{"formula": "Hf2Nb2CN3", "sg": "#164", "xc": "HSE06", "atomic volume [Å^3/atom]": 11.2}
{"formula": "Ge4Si3C", "sg": "#156", "xc": "PBEsol", "atomic volume [Å^3/atom]": 18.9}
{"formula": "CoAlSi", "sg": "P4/nmm", "xc": "r2SCAN", "atomic volume [Å^3/atom]": 13.1}
{"formula": "ordered SnS0.25Se0.75", "sg": "#166", "xc": "r2SCAN", "atomic volume [Å^3/atom]": 26.5}
{"formula": "IrNiCu4", "sg": "#123", "xc": "PBEsol", "atomic volume [Å^3/atom]": 11.7}
{"formula": "HfSc3Ga4Sb4", "sg": "#107", "xc": "r2SCAN", "atomic volume [Å^3/atom]": 21.9}
{"formula": "BeHg3S2Se2", "sg": "#42", "case": "biaxial ε∥ = +2%, (001) plane", "xc": "TM", "atomic volume [Å^3/atom]": 24.0}
{"formula": "Si5C3", "sg": "#160", "xc": "r2SCAN", "atomic volume [Å^3/atom]": 12.4}
{"formula": "ordered Zn0.5Cd0.5O", "sg": "#123", "case": "+1.2% strain applied along the [001] axis", "xc": "HSE06", "atomic volume [Å^3/atom]": 11.6}
{"formula": "HfRhNiCu", "sg": "#47", "case": "biaxial ε∥ = +0.8%, (001) plane", "xc": "r2SCAN+rVV10", "atomic volume [Å^3/atom]": 13.8}
{"formula": "Zr3Ti6CN2", "sg": "#12", "case": "biaxial ε∥ = +0.8%, (001) plane", "xc": "PET-MAD-S 1.6 (machine-learned potential)", "atomic volume [Å^3/atom]": 15.5}
{"formula": "Bi3SbO4F4", "sg": "#8", "xc": "SevenNet-0+D3(BJ) (machine-learned potential)", "atomic volume [Å^3/atom]": 14.5}
{"formula": "orthorhombic PtSi", "sg": "Pnma", "case": "+2% uniaxial strain along [001]", "xc": "r2SCAN+SOC", "atomic volume [Å^3/atom]": 15.1, "observed": "unstrained PtSi (Pnma): volume = 14.95 Å³/atom (diffraction)"}
{"formula": "Fe2Ni2In", "sg": "R-3m", "xc": "PBEsol", "atomic volume [Å^3/atom]": 12.6}
{"formula": "MgSc2GeO6", "sg": "#164", "case": "biaxial ε∥ = -1.6%, (0001) plane", "xc": "GAM", "atomic volume [Å^3/atom]": 12.8}
{"formula": "CdZnSi2As4", "sg": "I-4", "case": "+1% biaxial strain in the (100) plane", "xc": "PBEsol", "atomic volume [Å^3/atom]": 22.7}